Calculations on a (100)-oriented SnZr2Mg surface (space group I4/mmm) (8.6 Å slab) with r²SCAN yield a mean density of states in a window of roughly ±0.2 eV centred on EF of 0.856 states/eV per atom.
With r²SCAN, we obtain for a (11-20)-oriented BiSn2Au surface (space group R-3m) (8.5 Å slab) (remark: doubtful) a mean density of states in a window of roughly ±0.2 eV centred on EF of 0.475 states/eV per atom.
With HSE, we obtain for a (110)-oriented Al3Fe4Ta surface (space group P4/mmm) (4.1 Å slab) a mean density of states in a window of roughly ±0.2 eV centred on EF of 0.299 states/eV per atom and a largest on-site spin moment of 3.040 Bohr magnetons.
With GGA-PBEsol, we obtain for Zn8Hf (space group I4/mmm) a mean density of states in a window of roughly ±0.2 eV centred on EF of 0.332 states/eV per atom, a GH of 31.84 GPa, a Hill-averaged Young's modulus of 86.57 GPa, an elastic modulus C11 of 122.7 GPa, an elastic modulus C12 of 110.5 GPa and an elastic modulus C13 of 74.63 GPa.
With r²SCAN, we obtain for a (010)-oriented NiHf2Si2 surface (space group C2/m) (7.7 Å slab) a mean density of states in a window of roughly ±0.2 eV centred on EF of 0.636 states/eV per atom.
Calculations on the (11-20) surface of YPt2Ga (space group P63/mmc) (10.8 Å film) with r2SCAN-L yield a mean density of states in a window of roughly ±0.2 eV centred on EF of 0.463 states/eV per atom.
Calculations on USbTe (space group P4/nmm) with DFT-LDA yield a mean density of states in a window of roughly ±0.2 eV centred on EF of 2.779 states/eV per atom, a spin polarization ratio near the Fermi energy of 89.73 % and a largest on-site spin moment of 2.259 Bohr magnetons. In experiments on it, the ordered moment is 1.93 μB (tetragonal P4/nmm, single crystal, for U, magnetization).
With r2SCAN-L, we obtain for a (0001)-oriented In2Se surface (space group P63/mmc) (22.5 Å slab) a mean density of states in a window of roughly ±0.2 eV centred on EF of 0.248 states/eV per atom.